DFT results

1. orthorhombic tantalum pentoxide (Ta2O5) (No. 65), [001], [100] shear strain component = +3%: WC calculated band gap 2.18 eV [lab value: unstrained Ta2O5 (phase not stated): band gap = 4.2 eV (300 K)]
2. trigonal ScInPbBr6 (No. 149): HSE06 calculated band gap 3.70 eV
3. rhombohedral LiThNSe (No. 166), [11-20], [1-100] shear strain component = +6.75%: MGGAC calculated band gap 2.27 eV
4. rhombohedral RbCO3 (No. 167), same cell size and shape as CsCO3: HISS calculated band gap 0.00 eV
5. monoclinic tetrafluoroethylene (C2F4) (No. 14), at p = 3 GPa: HSE06+D3 calculated band gap 6.84 eV
6. monoclinic Ca2Cd3Se4Te (No. 8), under uniaxial strain of +2.25% in the [100] direction: HSE06 calculated band gap 1.33 eV
7. monoclinic Ca2MgN2 (No. 12), biaxial ε_∥ = +1%, (001) plane: HSE06 calculated band gap 1.13 eV
8. orthorhombic BaY2S2Se2 (No. 66), same cell size and shape as BaIn2S2Se2: AM05 calculated band gap 1.93 eV
9. cubic Y2PdAg (No. 225): N12-SX calculated band gap 0.00 eV
10. cubic K2NaBi (No. 216), same cell size and shape as K2NaSb: WC calculated band gap 0.37 eV
11. tetragonal YTiCu (No. 129), same cell size and shape as YScCu: r2SCAN+D3(BJ) calculated band gap 0.00 eV
12. monoclinic CSi7 (No. 8): LDA calculated band gap 0.00 eV
13. Ba3B2Ti3O12 (P-62m), +0.8% biaxial strain in the (0001) plane: optB88-vdW calculated band gap 2.24 eV
14. TiRhAs (F-43m), +2% uniaxial strain along [111], other dimensions held: HSE06 calculated band gap 1.60 eV
15. Rb4SSe (R-3m), on the lattice of K4SSe: BLYP+D3 calculated band gap 2.31 eV
16. cubic calcium hexafluoroplumbate (CaPbF6) (No. 225), at p = 4 GPa: SG4 calculated band gap 4.01 eV
17. wurtzite beryllium oxide (No. 186), biaxial ε_∥ = +1.5%, (11-20) plane: PBE0 calculated band gap 9.97 eV [lab value: unstrained BeO (wurtzite, P63mc): band gap = 10.6 eV]
18. YVO4 (I41/amd): GLLB-SC calculated band gap 4.90 eV [lab value: band gap = 3.8 eV]
19. monoclinic Mn2F3I (No. 8): DD-RSH-CAM (remark: not the ground state) calculated band gap 5.92 eV
20. AlGa3SnSb2Te (Cm): HSE06 calculated band gap 0.95 eV
21. tetragonal Mo2PtRh (No. 139): optPBE-vdW calculated band gap 0.00 eV
22. tetragonal SrAu2Si2 (No. 139), same cell size and shape as LaAu2Si2: HSE06 calculated band gap 0.00 eV
23. orthorhombic GeSi2 (No. 74), biaxial ε_∥ = -1%, (001) plane: HSEsol calculated band gap 0.85 eV
24. trigonal RbMoSO6 (No. 149): HSE06 calculated band gap 1.80 eV